DFT results

AlBr4Hg2 [#2] by r2SCAN+rVV10 -> formation energy -0.87 eV per atom
ThSnF6 [P3] by DFT-r2SCAN -> total magnetic moment per atom 0.00 μB/atom
Cl3HSi [#62] by r2SCAN+D4 -> calculated smallest valence-to-conduction band separation at the same k-point 6.78 eV
Ag3Ga2Mg [#164] by DFT-PBE -> shear modulus G 15 GPa, E-modulus 43 GPa
Ca2(OH)4·3H2O [#5] by DFT-r2SCAN -> volume per atom 9.2 Å^3/atom
Fe2P-type barium dichloride by DFT-r2SCAN -> D_calc 3.92 g cm⁻³, decomposition energy (negative if stable) 7 meV/atom, E_coh 4.49 eV per atom [measured: BaCl2 (Pnma): cohesive energy 312.1 kcal/mol (298 K); BaCl2 (α, Pnma): density 3.86 g/cm³]
LaGaGe [P213] by DFT-r2SCAN -> formation energy -0.70 eV per atom
AsPRh [#14] by DFT-r2SCAN -> volume per atom 16.3 Å^3/atom
B4CoTh [#65] by DFT-r2SCAN -> volume per atom 10.6 Å^3/atom
Ir2SbSc [#139], along: 0 0 1 by DFT-r2SCAN -> c-axis ideal tensile strength σ_ideal 26.1 GPa, critical tensile strain εc at peak stress 24 %
cubic MgO6Pb2Te by DFT-HSE06 -> calculated smallest valence-to-conduction band separation at the same k-point 4.22 eV
Rh5Ir4B [P-6m2] by DFT-r2SCAN -> volume per atom 13.2 Å^3/atom
F4MnNa [#14] by DFT-r2SCAN -> calculated E_gap 1.63 eV
CrOF [I41md] by r2SCAN+rVV10 -> D_calc 3.96 g cm⁻³, decomposition energy (negative if stable) 217 meV/atom, E_coh 5.05 eV per atom
potassium monoferrite [#146] by r2SCAN+U -> formation energy -1.72 eV per atom [measured: KFeO2 (Pbca): formation enthalpy -691 kJ/mol (298 K, thermochemical tables)]
KNaFe2O4 [Pc] by DFT-PBE -> total magnetic moment per atom 0.00 μB/atom